Computed values

NH4NaMnP2O7·3H2O [Cc], (010) surface, ending in H over 2 H, from the bulk band edges by r²SCAN+U -> ionization potential 5.19 eV
MgAl2TeSe3(001) surface [P1], terminated by a half layer of Al, with Te beneath, from the bulk band edges by hybrid DFT (HSE06) -> ionization potential 6.68 eV
As2SeS2 [P21/c], (100) surface, ending in S over As, from the bulk band edges by hybrid DFT (HSE06) -> ionization potential 5.89 eV
Ba5Ta4O15(0001) surface [P-3m1], Ba-terminated, with 3 O beneath, from the bulk band edges by hybrid DFT (HSE06) -> ionization potential 5.84 eV
Ba2CuF6(102) surface [I4/mmm], terminated by a half layer of F, with Ba beneath, from the bulk band edges by DFT (r2SCAN) -> ionization potential 5.47 eV
lithium hexafluorotantalate (LiTaF6) [R-3], (01-12) surface, F-terminated, with 2 F beneath, from the bulk band edges by DFT (r2SCAN) -> ionization potential 10.95 eV
strontium monofluorophosphate (SrPO3F) [P21/c], (001) surface, O-terminated, with OF beneath, from the bulk band edges by hybrid DFT (HSE06) -> ionization potential 8.41 eV
AgAlTeS [Cc], (11-1) surface, ending in Te over Al, from the bulk band edges by hybrid DFT (HSE06) -> ionization potential 6.12 eV
Sr3AlN3(100) surface [P21/c], terminated by 2 Sr, with N beneath, from the bulk band edges by hybrid DFT (HSE06) (remark: The ionisation energy lies outside the usual range, so it may be wrong) -> ionization potential 1.92 eV
CdSiAsP [I212121], (110) surface, ending in As over CdSi, from the bulk band edges by hybrid DFT (HSE06) -> ionization potential 5.55 eV
Ba2Pd(AsO4)2(10-1) surface [C2/m], O-terminated, with O beneath, from the bulk band edges by DFT (r2SCAN) -> ionization potential 6.36 eV
Ti2VO5 [C2/c], (132) surface, ending in Ti2VO5 over Ti2VO5, from the bulk band edges by r²SCAN+U -> ionization potential 4.45 eV
Pb2(HF2)(PF6)F2(10-1) surface [P-1], terminated by 2 F, with F beneath, from the bulk band edges by hybrid DFT (HSE06) -> ionization potential 8.97 eV
Eu2W3O12 [C2/c], (010) surface, ending in 4 O over 2 O, from the bulk band edges by DFT (r2SCAN) -> ionization potential 7.94 eV
scheelite-type zirconium(IV) silicate(101) surface, O-terminated, with Si, O, O and ZrO beneath, from the bulk band edges by DFT (r2SCAN) -> ionization potential 8.35 eV
cubic strontium hafnium oxide(210) surface [Pm-3m], SrO-terminated, with HfO2 beneath, from the bulk band edges by hybrid DFT (HSE06) -> ionization potential 5.00 eV
samsonite (Ag4MnSb2S6), (001) surface, S-terminated, with Sb beneath, from the bulk band edges by DFT (r2SCAN) -> ionization potential 5.41 eV
BiAuOTe(001) surface [P4/nmm], terminated by a half layer of Au, with Te beneath, from the bulk band edges by hybrid DFT (HSE06) -> ionization potential 5.27 eV
MgCdTe2(100) surface [P-4m2], CdTe-terminated, with MgTe beneath, from the bulk band edges by r²SCAN+rVV10 -> ionization potential 5.94 eV
Ca2LaSbO6(010) surface [P21/c], O-terminated, with O and O beneath, from the bulk band edges by hybrid DFT (HSE06) -> ionization potential 6.56 eV
monoclinic yttrium oxytungstate(001) surface, terminated by a half layer of Y, with 2 O beneath, from the bulk band edges by DFT (r2SCAN) -> ionization potential 6.38 eV
MnF5(021) surface [Pnma], terminated by a half layer of F, with F, 2 F, Mn, 2 F, a half layer of F and F beneath, from the bulk band edges by hybrid DFT (HSE06) (remark: The electron affinity lies outside the usual range, so it may be wrong) -> ionization potential 11.38 eV
rock-salt BaO [Fm-3m], (210) surface, ending in half a plane of BaO over BaO, from the bulk band edges by DFT (r2SCAN) -> ionization potential 3.11 eV [observed: BaO (Fm-3m): ionisation energy = 5 eV (photoemission threshold)]
cubic strontium titanium oxide(100) surface, terminated by a half layer of TiO2, with SrO beneath, from the bulk band edges by DFT (r2SCAN) -> ionization potential 5.83 eV [observed: SrTiO3 (cubic perovskite, Pm-3m): ionisation energy = 7.5 eV ((001) face, photoelectron spectroscopy)]
zinc diphosphide (ZnP2) [Pna21], (100) surface, Zn-terminated, with P beneath, from the bulk band edges by DFT (r2SCAN) -> ionization potential 5.16 eV
Ca2InRhO6(10-1) surface [P21/c], O-terminated, with O, O and Ca2InRh beneath, from the bulk band edges by hybrid DFT (HSE06) -> ionization potential 6.49 eV
K2(OH)Br(001) surface [P21/m], K-terminated, with Br beneath, from the bulk band edges by DFT (r2SCAN) -> ionization potential 4.75 eV
ScAlTe3(010) surface [Ama2], Te-terminated, with Te and Al beneath, from the bulk band edges by hybrid DFT (HSE06) -> ionization potential 5.56 eV
α-sodium ferrite(10-11) surface, terminated by a half layer of Na, with O beneath, from the bulk band edges by hybrid DFT (HSE06) -> ionization potential 5.00 eV
Ga3AlSb4(210) surface [P-43m], terminated by a half layer of Sb, with 2 Ga beneath, from the bulk band edges by r²SCAN+rVV10 -> ionization potential 4.62 eV
melilite-type Sr2MnGe2O7(110) surface, Sr-terminated, with 2 O beneath, from the bulk band edges by hybrid DFT (HSE06) -> ionization potential 5.15 eV
CaLaPS(10-17) surface [R3m], terminated by a half layer of Ca, with P beneath, from the bulk band edges by r²SCAN+rVV10 -> ionization potential 3.95 eV